Computed values

r²SCANh predicts that CaV$_4$O$_9$ (calcium vanadium oxide) (space group P4/n, no. 85) has a heat of formation of -2.87 eV/atom. r2SCAN gives the Sr-Pd-Cu compound SrPdCu (space group Pnma, no. 62) a heat of formation of -0.34 eV/atom. PBEsol predicts that YZr$_2$N$_3$ (yttrium zirconium nitride) (space group I4/mmm, no. 139) has a heat of formation of -1.89 eV/atom. r2SCAN predicts that BaAg3Ga2 (space group Cmcm) has a heat of formation of -0.27 eV/atom. r²SCAN+rVV10 gives the Nd-Ag-In-Sn compound Nd$_2$Ag$_2$InSn (space group P3m1, no. 156) a heat of formation of -0.59 eV/atom. r2SCAN gives YbBr$_2$ (ytterbium bromide) (space group Pbca, no. 61) a heat of formation of -2.17 eV/atom. LDA predicts that cubic CZr has a heat of formation of -0.93 eV/atom. In experiments on it, the formation enthalpy is -197 kJ/mol, or -1.02 eV/atom (fcc metal sublattice, 298 K). PBEsol predicts that Mg31Ru32BiP32 (space group Cm) has a heat of formation of -0.64 eV/atom. r2SCAN gives the Ru-Pt compound RuPt$_2$ (space group Immm, no. 71) a heat of formation of 0.02 eV/atom. r²SCAN+rVV10 gives SbSc$_5$Te$_5$ (space group C2/m, no. 12) a heat of formation of -1.37 eV/atom. PBEsol gives C$_2$SiV$_5$ (space group I4/mcm, no. 140) a heat of formation of -0.62 eV/atom. r2SCAN predicts that the Sc-Cd-Al compound Sc$_6$Cd$_5$Al (space group Cmmm, no. 65) has a heat of formation of -0.35 eV/atom. r²SCAN+U predicts that NbWO$_5$ (niobium tungsten oxide) (space group P-1, no. 2) has a heat of formation of -2.52 eV/atom. r2SCAN gives Hf$_7$IrO$_{56}$P$_{16}$ (space group P1, no. 1) a heat of formation of -2.75 eV/atom. r²SCAN+rVV10 gives ClMnO (space group P2$_1$/m, no. 11) a heat of formation of -1.82 eV/atom. r2SCAN predicts that Li$_2$Pd$_5$Te (lithium palladium telluride) (space group I4/mmm, no. 139) has a heat of formation of -0.45 eV/atom. r2SCAN gives LaCd3As3 (space group Ama2) a heat of formation of -0.69 eV/atom. r2SCAN gives CdI2-type Te$_2$Zr a heat of formation of -1.07 eV/atom. Experiment gives it a formation enthalpy of -294.1 kJ/mol (powder, 298.15 K, fluorine combustion calorimetry). r²SCAN+rVV10 gives the La-In compound LaIn$_5$ (space group Immm, no. 71) a heat of formation of -0.40 eV/atom. r2SCAN predicts that Hf4TlC3 (space group P63/mmc) has a heat of formation of -0.92 eV/atom. r2SCAN gives Li4Sr3P4 (space group Immm) a heat of formation of -1.09 eV/atom. r²SCAN+rVV10 predicts that YB6 (space group Pm-3m) has a heat of formation of -0.47 eV/atom. r²SCAN+rVV10 predicts that B$_2$O$_6$Sr$_3$ (space group R-3c, no. 167) has a heat of formation of -3.15 eV/atom. HSE06 predicts that ScInTe$_3$ (scandium indium telluride) (space group Cmc2$_1$, no. 36) has a heat of formation of -0.93 eV/atom.